HgPd3O6 in Cmmm, no. 65
functional: HISS
theoretical band gap: 1.75 eV

zinc titanium nitride in I-42d, no. 122, +1.12% [001]/[100] shear strain
functional: DFT-HSE06
theoretical band gap: 2.75 eV

FeMnNb4Ta4 in Cmmm, no. 65
functional: DFT-HSE06
theoretical band gap: 0.00 eV

ZnBaSi3 in I4mm, no. 107, keeping the BaZnAl3 lattice
functional: DFT-HSE06
theoretical band gap: 0.00 eV

dimanganese phosphide in I4/mcm, no. 140
functional: DFT (LDA)
theoretical band gap: 0.00 eV
expt.: Mn2P (P-62m): band gap 0 eV (a metal, no gap)

Al2GaInSb4 in C2/m, no. 12
functional: DFT-HSE06
theoretical band gap: 0.00 eV

GaRuMg in Pmmm, no. 47
functional: DFT-r2SCAN
theoretical band gap: 0.00 eV

rock-salt gallium monotelluride, +2.25% [001]/[110] shear strain
functional: HISS
theoretical band gap: 0.00 eV
expt.: unstrained GaTe (monoclinic, C2/m): band gap 1.7 eV

GaIn5N5As in P3m1, no. 156
functional: DFT-r2SCAN
theoretical band gap: 0.00 eV

Ga2Ru in Fddd, no. 70, under 3 GPa pressure
functional: DFT-r2SCAN
theoretical band gap: 0.28 eV
expt.: Ga2Ru (Fddd) at ambient pressure: band gap 0.42 eV

ZrFe4Pd in F-43m
functional: DFT-HSE06
theoretical band gap: 0.00 eV

MgRb2H4 in I4/mmm, no. 139, keeping the Cs2MgH4 lattice
functional: GW (G0W0@r²SCAN)
theoretical band gap: 5.43 eV

ZrTaTi2N4 in I4/mmm, no. 139
functional: DFT-PBEsol
theoretical band gap: 0.00 eV

GaSc2N3 in P-3m1, no. 164
functional: WC
theoretical band gap: 0.71 eV

delafossite CuYO2 in R-3m, no. 166
functional: DFT-HSE06
theoretical band gap: 3.98 eV
expt.: CuYO2 (phase not stated): optical gap 3.5 eV

SnHgCuAgTe4 in I-4, no. 82
functional: r²SCAN+rVV10+SOC
theoretical band gap: 0.00 eV

Al4N3As in Pmm2, no. 25, keeping the Ga4N3As lattice
functional: DFT-r2SCAN
theoretical band gap: 0.00 eV

PbCs2I4 in C2/m, no. 12
functional: r²SCAN+SOC
theoretical band gap: 2.21 eV

ε-Ti2N in P42/mnm
functional: SG4
theoretical band gap: 0.00 eV

RhAg2RbF6 in R-3, no. 148
functional: WC
theoretical band gap: 1.60 eV

TlCuTe2 in I-42d, no. 122
functional: DFT-HSE06
theoretical band gap: 0.00 eV
expt.: TlCuTe2 (phase not stated): band gap 0.9 eV

Swarts reagent in Ama2, no. 40, under 2 GPa pressure
functional: GW (G0W0@PBEsol)
remark: doubtful: the step to a band edge, which was taken from another method's bands, may not hold here
theoretical band gap: 6.74 eV
expt.: SbF3 (Ama2) at ambient pressure: optical gap 4.3 eV (UV-vis-NIR absorption edge)

Al8P4As3Sb in P3m1, no. 156, under uniaxial strain of -2.25% in the [11-20] direction, other dimensions fixed
functional: DFT-HSE06
theoretical band gap: 0.65 eV

Cu2Zr2GeSiP2 in P-4m2, no. 115
functional: MN12-SX
theoretical band gap: 0.00 eV